PBE predicts that Sn3CuK (I4mm, #107) has a calculated band gap Eg of 0.00 eV.
HSE06 gives Fe3MnY4O12 (P21/c, #14) a calculated band gap Eg of 2.29 eV.
r²SCAN+rVV10 gives RbCaO3H3 (P1, #1) a calculated band gap Eg of 4.65 eV.
PBE gives OsNbSi (P-62m, #189) a calculated band gap Eg of 0.00 eV.
HSEsol predicts that TlCdBr3 (Pnma) has a calculated band gap Eg of 3.42 eV.
r²SCAN predicts that K2P3 (Fmmm, #69) has a calculated band gap Eg of 0.92 eV.
r²SCAN predicts that NaB2CN (Pbcm) has a calculated band gap Eg of 1.17 eV.
r²SCAN+rVV10 predicts that MnNaSb (Pnma, #62) has a calculated band gap Eg of 1.04 eV.
r²SCAN gives RhNbB (P-62m, #189) a calculated band gap Eg of 0.00 eV.
r²SCAN+U+rVV10 gives RuMnLiBr6 (C2, #5) a calculated band gap Eg of 0.54 eV.
HSEsol predicts that PdSe2Br6 (P-1, #2) has a calculated band gap Eg of 2.44 eV.
an optimally tuned hybrid gives Ca3Al2Si3O12 (Ia-3d) a calculated band gap Eg of 8.75 eV.
HSE06 gives ScRb3As2O6 (P-3m1, #164) a calculated band gap Eg of 4.37 eV.
r²SCAN predicts that Li4CaP2 (R-3m) has a calculated band gap Eg of 1.48 eV.
HSE06 predicts that CuLi2N (Pna21, #33) has a calculated band gap Eg of 1.39 eV.
HSE06 predicts that GaAuZr (F-43m, #216) has a calculated band gap Eg of 0.91 eV.
HSE06 predicts that AcHCl2 (P63/mmc, #194) has a calculated band gap Eg of 5.57 eV.
HSE06 predicts that FeO (I-4m2, #119) has a calculated band gap Eg of 1.32 eV.
HSE06 gives LiClO4 (I41/amd, #141) a calculated band gap Eg of 7.69 eV.
r²SCAN+rVV10 predicts that AlCsI4 (P21/m, #11) has a calculated band gap Eg of 3.66 eV.
r²SCAN gives PbTh (P213, #198) a calculated band gap Eg of 0.00 eV.
r²SCAN+rVV10 gives Al2PdS4 (P21/c, #14) a calculated band gap Eg of 1.98 eV.
r²SCAN+U predicts that FeCdMgO4 (C2/c, #15) has a calculated band gap Eg of 1.24 eV.
When Cu3SbSe4 (I-42m) is measured, the band gap is 0.3 eV. HSE06 gives Cu3SbSe4 (I-42m, #121) a calculated band gap Eg of 0.28 eV.
PBE gives Be5Na2As4 (Cm, #8) a calculated band gap Eg of 0.77 eV.
In experiments on Al2SiO2N2 (beta-sialon, P63/m), the band gap is 5.0 eV (ceramic). HSE06 gives Al2SiO2N2 (P2/m, #10) a calculated band gap Eg of 5.02 eV.
As measured, CaSr2TeO6 (monoclinic double perovskite, P21/c) has a band gap of 3.75 eV (ceramic, UV-vis diffuse reflectance). HSE06 gives CaSr2TeO6 (Fm-3m, #225) a calculated band gap Eg of 5.32 eV.
PBE gives CeMoC2 (Pnma) a calculated band gap Eg of 0.00 eV.
HSE06 gives SnSr2Cl6 (Immm, #71) a calculated band gap Eg of 4.50 eV.
r²SCAN gives PtPd2Lu3P3 (Amm2, #38) a calculated band gap Eg of 0.00 eV.
r²SCAN predicts that BaLi2KTe4 (I4mm, #107) has a calculated band gap Eg of 0.00 eV.
GW (G0W0@r²SCAN) gives TiAlCsO4 (F-43m, #216) (start: r²SCAN) a calculated band gap Eg of 6.88 eV.